Calculated properties

PET-OMat-S (machine-learned potential) predicts that ScTaC<sub>2</sub> [#194] ((11-20) in-plane biaxial strain of +1%) has an average volume per atom of 12.0 A^3/atom. PBE0@PBE gives Si<sub>3</sub>GeO<sub>8</sub> [#12] a computed band-gap energy of 6.78 eV. GGA-PBEsol predicts that Hf<sub>5</sub>NbN<sub>6</sub> [#12] has a shortest N nearest-neighbour distance of 2.192 Å and a d<sub>max</sub> from N to its first coordination shell of 2.281 Å. PBE+U gives GdFe<sub>6</sub>Al<sub>6</sub> [#71] a computed E<sub>CBM</sub> − E<sub>VBM</sub> over the mesh k-points only (may exceed the true E<sub>g</sub>, taken as 0 if below 0.1 eV) of 0.00 eV. HSE06 gives AsInS2Te [Imm2] (remark: doubtful: the step to a band edge, which was taken from another method's bands, may not hold here) a computed band-gap energy of 0.63 eV. MACE-MPA-0 (machine-learned potential) predicts that Mg<sub>2</sub>ZrGeO<sub>6</sub> [#146] has an average volume per atom of 11.0 A^3/atom. r²SCAN predicts that Sn<sub>2</sub>CGe [#186] ((0001) in-plane biaxial strain of -1%) has a computed band-gap energy of 0.00 eV. LDA gives 1T-PtSe2 [P-3m1] (+3% biaxial strain in the (0001) plane) an average DOS within approximately ±0.2 eV of the Fermi level of 0.250 states/eV per atom, a strain-induced change in total energy of 22.11 meV/atom and a mean in-plane stress σ<sub>∥</sub> (positive = tensile) of 6.048 GPa. GGA-PBEsol gives LaPrZn<sub>6</sub>Si<sub>4</sub> [#191] ((0001) in-plane biaxial strain of +1.2%) an electron spin polarization in an energy window around E<sub>F</sub> of 48.51 %, a maximum spin magnetic moment on a single atom of 2.104 μ_B and a mean in-plane stress σ<sub>∥</sub> (positive = tensile) of 1.346 GPa. r²SCAN predicts that Tl<sub>2</sub>InSbS<sub>4</sub> [#111] (remark: doubtful: it includes the strain energy of another functional's geometry) has a formation energy of -0.32 eV atom⁻¹. GGA-PBE gives MgCdZn4O6 [Cm] a computed minimum direct energy gap of 0.795 eV. r²SCAN predicts that GeSb (germanium antimonide) [#225] ((001) in-plane biaxial strain of +2%) has a mean magnitude of the group velocity on the Fermi surface of 14.35 10⁵ m/s, a strain-induced change in total energy of 10.41 meV/atom and a mean in-plane stress σ<sub>∥</sub> (positive = tensile) of 3.165 GPa. GGA-PBEsol predicts that Ga7P4As3 [R3] has a lowest zone-center optical phonon frequency (negative if imaginary) of 85.29 cm⁻¹. GGA-PBE gives Hf2WTiO8 [C2/m] (+1.6% biaxial strain in the (010) plane) a d<sub>max</sub> from Hf to its first coordination shell of 2.139 Å and an ε<sub>zz</sub> (z normal to the (010) plane) of -1.177 %. GGA-PBE gives Al<sub>5</sub>NP<sub>4</sub> [#44] ([010] axis strained uniaxially by +0.8%) a d<sub>max</sub> from N to its first coordination shell of 2.116 Å and an average lateral strain of -0.230 %. MS2 gives zinc-blende InP [F-43m] an average volume per atom of 25.7 A^3/atom. As measured, it has a volume of 25.03 Å³/atom (diffraction). GGA-PBE predicts that YSc<sub>6</sub>InN<sub>8</sub> [#65] ((001) in-plane biaxial strain of +1.5%) has a lattice constant a of 6.589 Å, a cell length b of 9.359 Å, a c lattice constant of 6.448 Å, a density of 4.890 g/cc, a ⟨d<sub>NN</sub>⟩ of 2.281 Å and a shortest Sc nearest-neighbour distance of 2.229 Å. GGA-PBE predicts that TaSi<sub>2</sub> (tantalum disilicide) [#139] (lattice parameters set to WSi<sub>2</sub> values) has a ⟨d<sub>NN</sub>⟩ of 2.609 Å and an avg. NN distance at the Ta site (10 neighbors) of 2.634 Å. LDA gives 1T-SnSe2 [P-3m1] (+5.4% shear strain between [1-100] and [0001]) a strain-induced change in total energy of 2.389 meV/atom and a shearing stress of 0.511 GPa. r²SCAN gives Au<sub>3</sub>PTe<sub>4</sub> [#121] (lattice parameters set to Cu<sub>3</sub>PTe<sub>4</sub> values) a computed band-gap energy of 0.00 eV. GGA-PBE gives Ba<sub>4</sub>BiAs [#63] ((100) in-plane biaxial strain of +2.25%) a lattice constant a of 7.293 Å, a cell length b of 19.04 Å, a c lattice constant of 7.592 Å, a density of 5.250 g/cc, a ⟨d<sub>NN</sub>⟩ of 3.551 Å and a shortest Ba nearest-neighbour distance of 3.492 Å. GGA-PBE predicts that K<sub>2</sub>PtH<sub>6</sub> (potassium hexahydridoplatinate(IV)) [#225] has an average volume per atom of 15.4 A^3/atom. SevenNet-0 (machine-learned potential) gives Mg<sub>2</sub>Cu<sub>3</sub>Au [#166] an average volume per atom of 15.6 A^3/atom. PET-OMat-S (machine-learned potential) predicts that In<sub>2</sub>GaAlN<sub>4</sub> [#8] ([100] axis strained uniaxially by -1%) has an average volume per atom of 13.4 A^3/atom. revPBE+D3(BJ) gives Bi<sub>2</sub>STe<sub>2</sub> [#160] a hole effective mass m<sub>h</sub>* harmonically averaged over directions of 0.095 mₑ. GW (G₀W₀@PBE) predicts that zinc-blende gallium mononitride ((001) in-plane biaxial strain of -2.4%) has a computed band-gap energy of 3.03 eV. In the lab, unstrained GaN (cubic, F-43m) shows a band gap of 3.3 eV. GGA-PBEsol predicts that WSiC2 [P3m1] (+1.5% biaxial strain in the (0001) plane) (remark: without LO-TO splitting) has a highest optical phonon frequency at Γ of 753 cm⁻¹. SevenNet-l3i5+D3(BJ) (machine-learned potential) predicts that Ba2Hf7Se16 [R-3] has a lowest zone-center optical phonon frequency (negative if imaginary) of 41.80 cm⁻¹. PBE+U gives Ni<sub>4</sub>VGeO<sub>8</sub> [#44] a formation energy of -1.71 eV atom⁻¹. MACE-MPA-0 (machine-learned potential) predicts that SrCaMn<sub>2</sub>O<sub>5</sub> [#47] has an average volume per atom of 12.9 A^3/atom. PET-OMat-S (machine-learned potential) predicts that Co<sub>2</sub>PtNi<sub>9</sub> [#123] (remark: without LO-TO splitting) has a highest optical phonon frequency at Γ of 272 cm⁻¹. GGA-PBEsol gives PdPt [#44] an average volume per atom of 14.7 A^3/atom.